Simulation summary

Formula; Symmetry; Case; Functional; Remark; Result; observed
ZrPtSe₄; P2/m; pressure: 8 GPa; optB88-vdW; -; volume 21 Å³/atom; -
Ga₅P₂As₃; Imm2; under uniaxial strain of +1% in the [010] direction; DFT (PBEsol); -; volume 22 Å³/atom; -
InS; Fm-3m; constrained to the InSe lattice; DFT (PBEsol); without LO-TO splitting; maximum zone-center phonon frequency (no LO-TO splitting) 65 cm-1; unstrained InS (Pnnm): highest zone-centre phonon 317.6 cm⁻¹ (single crystal, 300 K, Raman scattering)
BiTeI; -; two-dimensional structure; DFT (r2SCAN); without LO-TO splitting; maximum zone-center phonon frequency (no LO-TO splitting) 154 cm-1; -
WMoO₆; Amm2; -; r2SCAN+rVV10; -; computed energy gap 0.4 eV; -
SiGe7; Amm2; -; PET-MAD-S 1.6 (machine-learned potential); -; volume 23 Å³/atom; -
ReMn5Pt2; P4/mmm; +1.5% biaxial strain in the (001) plane; DFT (PBE); -; strain component in the direction normal to (001) -0.908 %; -
B1 KF; -; under uniaxial strain of +1% in the [001] direction; PBE+D3(BJ); doubtful; directionally averaged hole effective mass (harmonic mean) 2.835 m_e; -
YSc₂In₃N₆; C2/m; -; DFT (PBEsol); doubtful: the gap is so narrow that the bands may be inverted; directionally averaged hole effective mass (harmonic mean) 0.530 m_e; -
Hf₂SSe₃; P3m1; under biaxial strain of +2% in the (0001) plane, other dimensions fixed; r2SCAN+rVV10; -; computed minimum vertical band gap 1.692 eV; unstrained Hf2SSe3 (alloy, P-3m1): band gap 1.35 eV (300 K, optical absorption edge)
AlB3N4; P3m1; -2% biaxial strain in the (11-20) plane; GW (G0W0@PBE); -; computed minimum vertical band gap 6.701 eV; -
MnCoV₄O₈; I-4; -; DFT (r2SCAN); -; largest on-site spin moment 4.410 μ_B; -
MnFeCo3Ni3; P-4m2; -; WC; doubtful: it includes the strain energy of another functional's geometry; enthalpy of formation 0.0 eV/atom; -
CoNiCu; Cm; -; EAM (force field); -; "Hill-averaged shear modulus GH 66.29 GPa; aggregate Young's modulus Y (VRH) 172.8 GPa; Poisson's ratio (Hill) 0.303; polycrystalline longitudinal sound velocity 5.153 km s⁻¹; transverse elastic wave velocity in the polycrystal 2.737 km s⁻¹; ΘD (elastic) 405.4 K"; -
Ge2Sb2Te5; P-1; P-1 order with 50% unlike pairs; DFT (PBE); -; volume 33 Å³/atom; -
Ca₃Ga₂O₅Cl₂; I4/mmm; under uniaxial strain of -2% in the [110] direction; r2SCAN+rVV10; -; computed minimum vertical band gap 4.019 eV; -
WMoS₂Te₂; P-6m2; under biaxial strain of +3% in the (0001) plane; PBE+D3(BJ); -; "lattice parameter a 3.416 Å; unit cell dimension c 12.70 Å; calculated density 7.751 g/cm3; average nearest-neighbour interatomic distance 2.590 Å; smallest first-neighbour distance of tungsten 2.713 Å; distance from W to its farthest first-shell neighbor 2.713 Å"; -
B2 NiMn; -; constrained to the NiAl lattice; PET-OMat-S (machine-learned potential); without LO-TO splitting; maximum zone-center phonon frequency (no LO-TO splitting) 256 cm-1; -
H₄MgCdO₄; -; two-dimensional structure, strained +1% along both in-plane axes; DFT (PBEsol); -; ionization energy 4.2 eV; -
Nb₄AlTe₈; F-43m; under biaxial strain of -3% in the (111) plane; optB88-vdW; -; "N(E) within ~0.4 eV of EF 0.497 states/eV per atom; strain-induced change in total energy 7.488 meV per atom; ⟨σ∥⟩ (tension positive) -2.885 GPa"; -
rock-salt CaS; Fm-3m; -0.75% biaxial strain in the (001) plane; PBE+D3; -; "directionally averaged hole effective mass (harmonic mean) 0.490 m_e; strain-induced change in total energy 1.204 meV per atom; ⟨σ∥⟩ (tension positive) -1.144 GPa"; -
Sb₂STe₂; R3m; under biaxial strain of +0.5% in the (0001) plane; PW91; -; computed minimum vertical band gap 0.436 eV; -
PbGe₃Se₄; Pm; -; HSE06@PBE; -; computed energy gap 1.1 eV; -
CoNi₃Cu₂Sn₆; P-3m1; -; MACE-MPA-0 (machine-learned potential); -; enthalpy of formation -0.1 eV/atom; -
γ-CuBr; F-43m; started as I-4m2; PET-MAD-S 1.6+D3(BJ) (machine-learned potential); -; energy difference ΔE with respect to the P63/mmc phase -45.29 meV per atom; -
TaV3O8; Amm2; +1% uniaxial strain along [010]; HSEsol; -; largest on-site spin moment 1.655 μ_B; -
NaPdPSe₄; I4/mcm; under biaxial strain of -1.5% in the (100) plane; PET-OMAD-S (machine-learned potential); -; volume 25 Å³/atom; -
Pd6GeSi2; P-62m; +3% biaxial strain in the (0001) plane; DFT (PBEsol); -; volume 14 Å³/atom; -
SnCd₂Se₃; I4/mmm; -; PET-OMAD-S (machine-learned potential); -; "Hill-averaged shear modulus GH 26.77 GPa; aggregate Young's modulus Y (VRH) 70.42 GPa; single-crystal elastic constant C11 95.01 GPa; single-crystal elastic constant C12 58.07 GPa; single-crystal elastic constant C13 35.29 GPa; single-crystal elastic constant C33 124.8 GPa"; -
B₂Nb₂SO₇; Cm; under biaxial strain of -3% in the (010) plane; DFT (PBEsol); -; "directionally averaged hole effective mass (harmonic mean) 1.286 m_e; strain-induced change in total energy 28.92 meV per atom; ⟨σ∥⟩ (tension positive) -15.94 GPa"; -
orthorhombic MgGeN₂; -; under biaxial strain of +0.75% in the (001) plane; DFT (PBEsol); -; "lattice parameter a 5.540 Å; cell length b 6.670 Å; unit cell dimension c 5.148 Å; calculated density 4.363 g/cm3; average nearest-neighbour interatomic distance 1.919 Å; smallest first-neighbour distance of nitrogen 1.857 Å"; "MgGeN2 (wurtzite-derived orthorhombic, Pna21): a = 5.494, b = 6.611, c = 5.166 Å (powder, on the paper's own axes); unstrained MgGeN2 (Pna21): density 4.41 g/cm³ (X-ray density, X-ray powder diffraction)"
Pd₂Pt₂GeSi; P-6m2; -; DFT (PBE); -; volume 15 Å³/atom; -